Compound	Space group	Case	Functional	Result	lab value
Ba₂CaH₆	Fm3̄m	-	DFT-r2SCAN	static relative permittivity 62.1	-
GaScInN₃	P2/m	-	DFT-HSE06	crystal density 6.762 g/cc; average nearest-neighbor distance 2.190 angstrom; a-axis lattice constant 5.474 angstrom; unit cell dimension b 3.153 angstrom; cell length c 7.726 angstrom; β angle of the conventional unit cell 90.27 degrees	-
TiPt₂Se₃Te₃	P3m1	-	rVV10	formation enthalpy -0.44 eV/atom	-
manganese gallium sulfide	I4̄	(001) plane strained biaxially by +1.5%	DFT-HSE06	average volume per atom 22.6 A^3/atom	unstrained MnGa2S4 (C2/c): volume = 20.77 Å³/atom (diffraction)